Mg4ZnS3Se2 (R3m), ε_biax = +1% in the (0001) plane, all other strains zero; r2SCAN meta-GGA (remark: without LO-TO splitting); ω_max(Γ): 394 cm^-1
NiAu2CuSn2 (Immm), at 8 GPa; r2SCAN meta-GGA (remark: without LO-TO splitting); ω_max(Γ): 212 cm^-1
GaBr2I (P-1), pressure: 6 GPa; PET-MAD-S 1.6+D3(BJ) (machine-learned potential) (remark: without LO-TO splitting); ω_max(Γ): 329 cm^-1
AuS2Cl (C2221), using the AuS2Br cell parameters; rVV10 (remark: without LO-TO splitting); ω_max(Γ): 599 cm^-1
lithium silver chloride Li2AgCl3 (Immm); DFT (PBEsol) (remark: without LO-TO splitting); ω_max(Γ): 380 cm^-1
intermetallic Nb6Pt3CuNi2 (C2/m); PET-OMAD-S (machine-learned potential) (remark: without LO-TO splitting); ω_max(Γ): 256 cm^-1
Bi2Se3 (P21/m), -4.5% biaxial strain in the (100) plane, other dimensions held; r2SCAN meta-GGA (remark: without LO-TO splitting); ω_max(Γ): 191 cm^-1 [experimental value: unstrained Bi2Se3 (rhombohedral tetradymite, R-3m): highest zone-centre phonon 178.2 cm⁻¹ (single crystal, 10 K, Raman scattering)]
intermetallic Ni3InSn2 (P6/mmm), +1.5% (0001) biaxial strain; PET-OMat-S (machine-learned potential) (remark: without LO-TO splitting); ω_max(Γ): 244 cm^-1
Bi2O3 (R-3c); HSE06 hybrid DFT (remark: without LO-TO splitting); ω_max(Γ): 552 cm^-1
intermetallic Sr2AuNi2 (Immm); DFT (PBEsol) (remark: without LO-TO splitting); ω_max(Γ): 175 cm^-1
InSbTe3 (R3m), +3% shear strain between [1-100] and [0001]; rVV10 (remark: without LO-TO splitting); ω_max(Γ): 149 cm^-1
Al5NP3As (Imm2); GFN1-xTB (tight binding) (remark: without LO-TO splitting); ω_max(Γ): 438 cm^-1
scandium indium nitride ScInN2 (P4/nmm); PET-OMAD-S (machine-learned potential) (remark: without LO-TO splitting); ω_max(Γ): 582 cm^-1
intermetallic NiSn (P63/mmc); DFT (PBEsol) (remark: without LO-TO splitting); ω_max(Γ): 263 cm^-1
Sr2Zn2OSe2F2 (I4/mmm); r²SCAN+D4 (remark: without LO-TO splitting); ω_max(Γ): 425 cm^-1
BaCo2F6 (P-31m), +2.4% uniaxial strain along [11-20]; HSE06 hybrid DFT (remark: without LO-TO splitting); ω_max(Γ): 438 cm^-1